| Crystal | Symmetry | Case | Functional | Remark | Result | lab value |
|---|---|---|---|---|---|---|
| C14 TiZn2 | P63/mmc | (10-10) surface plane, 13.0 Å thick layer | DFT-HSE06 | - | DOS within ~0.2 eV of EF 0.340 states/eV per atom; spin polarization near EF 4.04 %; highest spin magnetic moment among all atomic sites 1.374 Bohr magnetons | - |
| O3 Si1 Zn1 | R3c | - | DFT-HSE06 | - | V/N 8.4 Å^3/atom | O3 Si1 Zn1 (C2/c): volume = 11.05 Å³/atom (diffraction) |
| Nb3 Ru5 Ti2 | C2/m | - | DFT-r2SCAN | - | theoretical bandgap 0.00 eV | - |
| Al2 Cu1 Ir1 | Fm-3m | neutral iridium-on-copper antisite defect, 32-atom cell, μi = μi(pure element) | vdW-DF-cx | doubtful: it includes the strain energy of another functional's geometry | formation enthalpy -1.59 eV | - |
| C2 Cu1 U1 | P4/nmm | - | PBEsol+SOC | - | DOS within ~0.2 eV of EF 1.075 states/eV per atom; highest spin magnetic moment among all atomic sites 0.635 Bohr magnetons; maximum absolute site-resolved orbital moment m_orb 0.749 Bohr magnetons | - |
| Cu5 Mg1 | F-43m | lead-on-magnesium substitution, 1/4 substitution | SevenNet-l3i5 (machine-learned potential) | - | ΔE_sub 0.99 eV | - |
| Ba3 Nb2 O9 Sr1 | P-3m1 | platinum-on-niobium substitution, 1/4 substitution | DFT-r2SCAN | - | ΔE_sub 9.16 eV | - |
| Co1 Fe6 | R-3m | (0001) surface plane, 5.7 Å thick layer | BEEF-vdW | - | DOS within ~0.2 eV of EF 0.883 states/eV per atom; spin polarization near EF -64.88 %; highest spin magnetic moment among all atomic sites 2.849 Bohr magnetons | - |
| La6 Mg1 Sn1 | P4/mmm | - | DFT-r2SCAN | - | heat of formation -0.29 eV atom⁻¹ | - |
| Bi1 F1 O2 Pb1 | P21/m | - | SevenNet-l3i5 (machine-learned potential) | - | lowest zone-center optical phonon frequency (negative if imaginary) 55.16 cm^-1 | - |
| Nb1 O4 V1 | C2/c | (110) surface plane, 8.8 Å thick layer | DFT-r2SCAN | - | magnetic moment 0.33 μB/atom | - |
| Ga2 In3 N8 Sc3 | P2/m | magnesium-on-gallium substitution (site 2 of 2), 1/4 substitution | DFT (LDA) | doubtful: it includes the strain energy of another functional's geometry | ΔE_sub -0.96 eV | - |